DFT results

* SrP2O6 (strontium metaphosphate) (space group Fdd2): r2SCAN volume per atom 14.8 Å³/atom [experiment: SrP2O6 (P21/c): volume 13.76 Å³/atom (diffraction)]